First-principles data

Q: What does PBEsol give for intermetallic BaLaPt (space group P4/nmm) (remark: doubtful)?
A: The cell length c is 7.151 Å.

Task: estimate the r2SCAN result for NiPbF6 (nickel lead fluoride) (space group R-3) (remark: doubtful).
Answer: cell length c 14.23 Å
Experimentally, it has a = 5.21, c = 14 Å.

Q: What does PBEsol give for NpNi2Si2 (neptunium nickel silicide) (space group I4/mmm) (biaxially strained by +1.5% in the (110) plane) (remark: doubtful)?
A: The cell length c is 9.762 Å, the calculated density is 9.336 g/cm3 and the shortest bond length from Si to its first coordination sphere is 2.295 Å.
Experiment gives unstrained NpNi2Si2 (ThCr2Si2 type, I4/mmm) a = 3.935, c = 9.466 Å.

Q: What does r2SCAN give for intermetallic Lu3PdNi2 (space group P4/mmm) (biaxially strained by +1% in the (100) plane)?
A: The cell length c is 10.16 Å, the calculated density is 11.18 g/cm3, the mean NN distance is 2.870 Å, the shortest bond length from Lu to its first coordination sphere is 2.852 Å, the maximum distance from Lu to its first-shell neighbors is 3.581 Å and the ε_zz (z normal to the (100) plane) is -0.889 %.

Task: estimate the HSE06 result for HgGa4As4Se (space group R3m) (+3.6% uniaxial strain along [1-100]).
Answer: cell length c 50.22 Å, calculated density 5.833 g/cm3, mean NN distance 2.467 Å, shortest bond length from Hg to its first coordination sphere 2.555 Å, maximum distance from Hg to its first-shell neighbors 2.694 Å and ⟨ε_⊥⟩ -0.796 %

Q: What does r2SCAN+D3(BJ) give for SnSSe (space group P6_3mc) (biaxially strained by +1% in the (0001) plane) (remark: doubtful: two programs disagree under rev-vdW-DF2)?
A: The cell length c is 12.13 Å and the ε_zz (z normal to the (0001) plane) is -0.716 %.

Task: estimate the r2SCAN result for Chevrel-phase Mo3Te4 (biaxially strained by -0.8% in the (11-20) plane).
Answer: cell length c 11.80 Å, calculated density 7.221 g/cm3, mean NN distance 2.712 Å, shortest bond length from Te to its first coordination sphere 2.737 Å, maximum distance from Te to its first-shell neighbors 2.898 Å and ε_zz (z normal to the (11-20) plane) 0.775 %
Measurements on unstrained Mo3Te4 (R-3) find a = 10.179, c = 11.674 Å (293 K, diffraction).

Task: estimate the PBEsol result for intermetallic Co4NiCu3 (space group R-3m) (biaxially strained by +1% in the (10-10) plane).
Answer: cell length c 12.25 Å, calculated density 9.277 g/cm3, mean NN distance 2.466 Å, shortest bond length from Co to its first coordination sphere 2.466 Å, maximum distance from Co to its first-shell neighbors 2.500 Å and ε_zz (z normal to the (10-10) plane) -0.843 %

Q: What does r2SCAN+rVV10 give for Mo2Sn3Se10 (molybdenum tin selenide) (space group C2/m) (remark: doubtful: the cells may differ in a second way, such as a distortion that only some of them made, so their differences needn't come from the stated change)?
A: The cell length c is 6.002 Å, the calculated density is 5.980 g/cm3 and the β (conventional cell) is 91.66 deg.

Q: What does r2SCAN give for Sr3Ag2Zn2P4 (space group P-3m1) (+2.4% biaxial strain in the (10-10) plane)?
A: The cell length c is 15.76 Å, the calculated density is 4.800 g/cm3, the mean NN distance is 2.669 Å, the shortest bond length from Ag to its first coordination sphere is 2.478 Å, the maximum distance from Ag to its first-shell neighbors is 2.497 Å and the ε_zz (z normal to the (10-10) plane) is -1.338 %.

Task: estimate the PBEsol result for CdAu2SiS4 (space group I-42m) (remark: doubtful).
Answer: cell length c 10.96 Å

Q: What does r2SCAN give for NaBeAs (sodium beryllium arsenide) (space group P6_3/mmc) (biaxially strained by -2% in the (10-10) plane)?
A: The cell length c is 8.711 Å, the calculated density is 3.284 g/cm3, the mean NN distance is 2.475 Å, the shortest bond length from As to its first coordination sphere is 2.177 Å, the maximum distance from As to its first-shell neighbors is 2.203 Å and the ε_zz (z normal to the (10-10) plane) is 0.539 %.
In experiments on unstrained NaBeAs (Ni2In type, P63/mmc), the density is 3.16 g/cm³ (directly measured density). In experiments on unstrained NaBeAs (P63/mmc), a = 3.82, c = 8.948 Å (single crystal, powder and single-crystal diffraction).

Q: What does PBEsol give for intermetallic Hf2Mn3Fe (space group R-3m) (biaxially strained by +0.75% in the (10-10) plane)?
A: The cell length c is 12.22 Å, the calculated density is 11.64 g/cm3, the mean NN distance is 2.553 Å, the shortest bond length from Hf to its first coordination sphere is 2.815 Å, the maximum distance from Hf to its first-shell neighbors is 3.021 Å and the ε_zz (z normal to the (10-10) plane) is -0.797 %.

Q: What does HSE06+D3 give for In2SnI6 (indium tin iodide) (space group R3) (remark: doubtful: two programs disagree under rev-vdW-DF2)?
A: The cell length c is 24.46 Å.

Q: What does PBEsol give for AlB2-type chromium diboride (space group P6/mmm) (remark: doubtful)?
A: The cell length c is 2.918 Å.
In experiments on CrB2 (P6/mmm), a = 2.969, c = 3.066 Å (θ, AlB2 type).

Task: estimate the PBEsol result for RhCo6Pt (space group P4/mmm) (-1.5% biaxial strain in the (100) plane).
Answer: cell length c 7.076 Å, calculated density 11.76 g/cm3, mean NN distance 2.498 Å, shortest bond length from Rh to its first coordination sphere 2.489 Å, maximum distance from Rh to its first-shell neighbors 2.550 Å and ε_zz (z normal to the (100) plane) 1.815 %